{"compound": "Al₂Sr", "space_group": "Imma", "method": "r2SCAN meta-GGA", "shear modulus [GPa]": 37, "Young's modulus [GPa]": 88}
{"compound": "AlPt₂Dy", "space_group": "P6₃/mmc", "method": "r2SCAN meta-GGA", "density [g/cm³]": 13.01, "energy above competing phases [meV/atom]": 18, "states at Fermi level [per eV per atom]": 0.46}
{"compound": "Fe₂Co₃Ca₂O₁₀", "space_group": "C2", "system": "element: Fe", "method": "PBEsol+U+V", "mean U by linear response [eV]": 6.77, "mean V to the ligands by linear response [eV]": 0.95, "d share of the valence-band top by PBEsol+U+V [%]": 19}
{"compound": "OsFeSr₂O₆", "space_group": "P4/m", "method": "r2SCAN+U", "density [g/cm³]": 7.01, "energy above competing phases [meV/atom]": 28}
{"compound": "Au₃Cs₃As₂", "space_group": "Cmce", "method": "r2SCAN meta-GGA", "volume [Å³ per atom]": 35.4}
{"compound": "InYRa₂O₅", "space_group": "P2₁/m", "method": "r2SCAN meta-GGA", "density [g/cm³]": 7.27, "energy above competing phases [meV/atom]": 14, "cohesive energy [eV/atom]": 5.39}
{"compound": "FeLaN₂", "space_group": "I4̄2d", "method": "r2SCAN meta-GGA", "remark": "the magnetic order is undecided", "largest atomic moment [μB]": 3.22, "magnetisation [T]": 0.00}
{"compound": "MoO₃H₃", "space_group": "P6̄", "method": "r2SCAN+rVV10", "density [g/cm³]": 3.40, "energy above competing phases [meV/atom]": 138, "cohesive energy [eV/atom]": 4.32}
{"compound": "VHfF₆", "space_group": "Fm3̄m", "method": "r2SCAN meta-GGA", "formation energy [eV per atom]": -3.69}
{"compound": "Ca₂BaBr₆", "space_group": "Pbcn", "method": "a learned potential, harmonic, on a structure that the potential relaxed and DFT didn't", "lowest optical phonon at Γ (negative if imaginary) by a learned potential [cm⁻¹]": 19, "highest phonon at Γ without the LO shift by a learned potential [cm⁻¹]": 262, "lowest phonon among the waves that double the cell (negative if imaginary) by a learned potential [cm⁻¹]": 13, "most imaginary phonon (negative, or 0 if there is none) by a learned potential [cm⁻¹]": 0, "top of the phonon spectrum by a learned potential [cm⁻¹]": 266, "mean phonon frequency by a learned potential [cm⁻¹]": 110}
{"compound": "Be₄RuSi", "space_group": "F4̄3m", "method": "HSE06 hybrid DFT", "calculated band gap [eV]": 0.12}
{"compound": "Nb₇Al₂O₁₁", "space_group": "P3̄m1", "method": "r2SCAN meta-GGA", "formation energy [eV per atom]": -2.55}
{"compound": "IrScF₆", "space_group": "Fm3̄m", "method": "r2SCAN meta-GGA", "density [g/cm³]": 4.55, "energy above competing phases [meV/atom]": 41, "cohesive energy [eV/atom]": 4.91}
{"compound": "IrCdLa₂O₆", "space_group": "P2₁/c", "method": "DFT (PBE)", "density [g/cm³]": 8.08, "energy above competing phases [meV/atom]": 29, "cohesive energy [eV/atom]": 5.66, "states at Fermi level [per eV per atom]": 0.61}
{"compound": "Mn₂CaN₂", "space_group": "Imm2", "method": "r2SCAN meta-GGA", "volume [Å³ per atom]": 14.8}
{"compound": "rubidium niobate (RbNbO₃)", "space_group": "R3m", "method": "r2SCAN+U", "density [g/cm³]": 5.48, "energy above competing phases [meV/atom]": 28}
{"compound": "NiMn₈W", "space_group": "P4/m", "method": "r2SCAN meta-GGA", "formation energy [eV per atom]": 0.03}
{"compound": "HfTaCo", "space_group": "Fddd", "method": "DFT (PBE)", "volume [Å³ per atom]": 16.6}
{"compound": "SnO", "space_group": "P213", "method": "DFT (PBE)", "calculated least direct gap [eV]": 2.14, "observed": "SnO (P4/nmm): smallest direct gap = 2.5 eV"}
{"compound": "AlGaGe₂Te₂", "space_group": "P2₁/m", "method": "DD-RSH-CAM with spin-orbit coupling", "calculated excess of the least direct gap over the band gap by DD-RSH-CAM [eV]": 0.00}
{"compound": "YbCu2Si2", "space_group": "I4/mmm", "method": "r2SCAN meta-GGA", "formation energy [eV per atom]": -0.54}
{"compound": "ZrO2", "space_group": "Pca21", "method": "HSE06 hybrid DFT", "magnetic moment [μB per atom]": 0.00}
{"compound": "Mn₅Na₆Te₈", "space_group": "P1", "method": "a learned potential, which relaxed it where DFT didn't", "volume, as a learned potential alone relaxes it [Å³ per atom]": 30.91, "formation energy, as a learned potential alone relaxes it [eV per atom]": -0.786, "energy above rivals, as a learned potential alone relaxes it [meV per atom]": 59}
{"compound": "cubic BaBiO3", "space_group": "Fm-3m", "method": "r2SCAN+rVV10", "volume [Å³ per atom]": 16.5, "observed": "volume = 16.90 Å³/atom (diffraction)"}